Simulation summary

stannite-type SnZnCu₂S₄
functional: r2SCAN meta-GGA
density: 4.606 g/cm³
mean distance to the nearest neighbour: 2.320 Å
lattice constant a: 5.403 Å
lattice constant c: 10.85 Å
shortest distance from Sn to another atom: 2.438 Å
lab value: density = 4.54 g/cm³ (kesterite, powder, measured density, not X-ray, direct density measurement), a = 5.434, c = 10.856 Å (single crystal, single-crystal diffraction)

Ta3W3N4 (P4mm), +0.75% uniaxial strain along [001]
functional: DFT (PBEsol)
volume: 11.5 Å³/atom

Ga₄SeS₃ (P3m1, #156), (0001) biaxial strain, ε = +2.4%
functional: PET-OMAD-S+D3(BJ) (machine-learned potential)
energy relative to the unstrained cell: 9.868 meV/atom
mean in-plane stress, positive in tension: 2.983 GPa

Fe2PBr (R-3m), at 9 GPa
functional: WC
mean Fermi velocity: 1.865 10⁵ m/s
largest spin moment on one atom: 0.946 μB